Compound	Symmetry	Functional	Remark	Calculated electronic band gap [eV]	expt.
ZnTmCsSe3	Cmcm	HSE06	4f levels left out	3.09	-
Li7N2Cl	P-3m1	HSE06	-	2.60	-
beta-nickel(II) pyrophosphate	-	HSE06	-	5.31	-
Cu2GeO4	C2/m	r2SCAN	-	0.28	-
In7Pt2U	I4/mmm	r2SCAN	-	0.00	-
InZnLi3Si2	P6_3mc	HSE06	-	0.12	-
rock salt barium telluride	Fm-3m	HSE06	-	2.35	-
Fe3Sb	P6_3/mmc	r2SCAN	-	0.00	-
Lu4Hf3O12	P-1	HSE06	-	6.18	-
barium calcium tungstate	I4/m	HSE06	-	4.35	band gap 3.6 eV (powder, diffuse reflectance)
NaSiBO4	Pca2_1	r2SCAN	-	6.42	-
ZnLi2F4	Fd-3m	HSE06	-	7.57	-
LuAgTe2	P-3m1	HSE06	-	1.24	-
K2Cl2O6	P2_1/m	HSE06	-	5.04	-
VBe3N3	P-6m2	r2SCAN	-	0.96	-
NbAg2KS4	I-42m	HSEsol	-	1.50	-